DFT results

ZnFe₅O₈ (F4̄3m), +0.5% uniaxial strain along [111]
functional: PBEsol
remark: not the ground state
calculated band gap: 0.00 eV

1T-platinum diselenide (P3̄m1), -2% uniaxial strain along [1-100]
functional: optB88-vdW
remark: doubtful: it relaxed to a cell whose proportions differ from the given one's by over 8%
calculated band gap: 0.00 eV
measured: PtSe2 (1T, P-3m1): band gap 0.62 eV (film, bilayer, scanning tunneling spectroscopy)

YPO₄ (yttrium phosphate) (I4₁/amd), on the lattice of ScPO4
functional: LAK
calculated band gap: 7.46 eV
measured: unstrained YPO4 (I41/amd): optical gap 8.55 eV (powder, 7 K, exciton peak in VUV luminescence excitation spectrum)

ordered HgS₀.₅Se₀.₅ (P3m1), +1.2% biaxial strain in the (0001) plane
functional: HSE06
calculated band gap: 0.00 eV

AgAlO₂ (silver aluminate) (Pna2₁), +2.4% biaxial strain in the (010) plane, other dimensions held
functional: HSE06@PBE
calculated band gap: 2.33 eV
measured: AgAlO2 (Pna21): optical gap 2.95 eV (at an unstated temperature, on a powder)

IrV2RuO6 (R3)
functional: r2SCAN+rVV10
calculated band gap: 0.00 eV

MoSb (P63/mmc)
functional: PBEsol
calculated band gap: 0.00 eV

ordered Zr₀.₅Ti₀.₅O₂ (Cmmm), +0.5% biaxial strain in the (001) plane
functional: MS2
calculated band gap: 2.49 eV
measured: unstrained Zr0.5Ti0.5O2 (alloy, Pbcn): band gap 3.65 eV (diffuse reflectance at room temperature)

NbSeTe (P-3m1), on the lattice of MoSeTe
functional: PBE+D3(BJ)
calculated band gap: 0.00 eV

PbSi5C5Sn (P3m1)
functional: rev-vdW-DF2
calculated band gap: 0.00 eV

Bi₂MnTe₄, 2D sheet, -0.8% biaxial strain in its plane
functional: HSE06
remark: doubtful: the step to a band edge, which was taken from another method's bands, may not hold here
calculated band gap: 1.44 eV

Co₂Mn₂N (Cmmm), +0.5% uniaxial strain along [100]
functional: PBE
calculated band gap: 0.00 eV

TiPbBaO₄ (I4mm)
functional: r2SCAN
calculated band gap: 1.97 eV

Mo₄TaTi (P2/m)
functional: LAK
calculated band gap: 0.00 eV

Mo9PtNiCu (P4mm), +2.4% biaxial strain in the (001) plane
functional: r2SCAN
calculated band gap: 0.00 eV

CuNiV (Imm2), +3% uniaxial strain along [001]
functional: WC
calculated band gap: 0.00 eV